Calculated properties

Formula & Space group & Case & Theory & Remark & Result & expt. \\
\hline
cubic calcium titanate & Pm$\bar{3}$m & - & LDA & - & compression modulus 206 GPa & CaTiO3 (orthorhombic perovskite, Pnma): bulk modulus = 170.9 GPa (single crystal, single-crystal XRD equation of state) \\
Fe4Zr4Ge7 & Fmmm & - & PBE & - & formation enthalpy -0.56 eV per atom & - \\
Y$_2$Sc$_2$Al$_3$N$_7$ & R$\bar{3}$m & shear strain of +5.4% between the [1$\bar{1}$00] and [0001] directions & LDA & - & calculated E$_g$^dir 1.000 eV & - \\
In$_2$GaAs$_3$ & C222$_1$ & - & MACE-MPA-0 (machine-learned potential) & - & mean atomic volume 27.7 A^3/atom & - \\
InGaSe2 & - & sheet, +0.75% biaxial strain in its plane & HSE06 & doubtful & ionization potential (IP) 6.39 eV & - \\
SnMgO$_2$ & P4mm & - & HSE06@PBE & - & calculated band gap 2.32 eV & - \\
Zr$_5$CuPb$_3$ & P6$_3$/mcm & pressure: 2 GPa & PBEsol & - & mean atomic volume 21.3 A^3/atom & - \\
Cd2HgF6 & Immm & - & SevenNet-0+D3(BJ) (machine-learned potential) & - & mean atomic volume 13.8 A^3/atom & - \\
Ta$_3$Ru$_2$Al$_3$ & Pmm2 & - & PET-OMat-S (machine-learned potential) & - & formation enthalpy -0.33 eV per atom & - \\
TaWO$_5$ & Amm2 & ε$_{biax}$ = +1.5% in the (100) plane & PBEsol & - & mean atomic volume 13.9 A^3/atom & - \\
nickel (Ni) & - & - & MACE-MPA-0 (machine-learned potential) & - & compression modulus 216 GPa & bulk modulus = 177.3 GPa (293 K, unmagnetised, soft) \\
HfMoSeTe$_3$ & P3m1 & ε$_{biax}$ = -1% in the (0001) plane & LDA & - & electronic density of states near the Fermi level (within about 0.2 eV) 0.364 states/eV per atom & - \\